geikielite (MgTiO3) (space group R-3) by vdW-DF-cx → elastic constant C33 263 GPa, elastic constant C44 80.5 GPa, elastic constant C66 93.4 GPa
MoI$_2$ (space group Cmce, no. 64) by r²SCAN-L → energy of formation -0.45 eV per atom [experiment: formation enthalpy -105 kJ/mol]
CaTaO$_2$N (space group Pmc2$_1$, no. 26) by rVV10 → energy of formation -2.60 eV per atom
ZrTe$_3$O$_8$ (space group Ia-3, no. 206) by DFT-r2SCAN → volume 15.4 Å³ per atom [experiment: volume 15.06 Å³/atom (293 K, diffraction)]
Dy$_4$GaSbS$_9$ (space group Aea2, no. 41) by r²SCANh → volume 21.9 Å³ per atom [experiment: volume 21.73 Å³/atom (293 K, diffraction)]
tetragonal KCuF$_3$ (space group I4/mcm, no. 140) by vdW-DF-cx → net moment 0.00 μB per atom
Na$_2$In$_2$SiS$_6$ (space group Cc, no. 9) by r²SCAN+D3 → calculated least direct gap 2.85 eV [experiment: band gap 3.27 eV (monoclinic)]
Cs$_2$Hg$_6$S$_7$ (space group P4$_2$nm, no. 102) by DFT-HSE06 → calculated band gap 1.41 eV [experiment: band gap 1.64 eV (direct)]
alpha-Li$_2$IrO$_3$ by vdW-DF3-opt2 → energy of formation -1.54 eV per atom
L21 Co$_2$MnSn by r²SCAN, corrected for spin-orbit coupling → energy of formation -0.13 eV per atom [experiment: formation enthalpy -62.5 kJ/mol (give or take 0.029, at 298 K, by direct synthesis calorimetry)]
LaB6 (space group Pm-3m) by r²SCANh → lattice constant a 4.148 Å [experiment: a = 4.153 Å (cubic, CsCl type)]
KSbSe2 (space group P-1) by r²SCANh → lattice constant a 6.513 Å, lattice constant b 6.529 Å, lattice constant c 12.489 Å, cell angle α 98.50 degrees, cell angle β 99.00 degrees, cell angle γ 102.82 degrees
K4Nb6O17 (space group Pna21) by optB86b-vdW → calculated band gap 2.87 eV [experiment: band gap 3.3 eV (approximate value)]
spinel ZnCr2S4 (space group Fd-3m) by vdW-DF-cx (remark: without LO-TO splitting) → top optical phonon 386 cm⁻¹
antifluorite K$_2$Te by r²SCAN-L → energy of formation -1.18 eV per atom
Ag3CuS2 (space group I41/amd) by HSEsol → volume 17.7 Å³ per atom [experiment: volume 18.41 Å³/atom (diffraction)]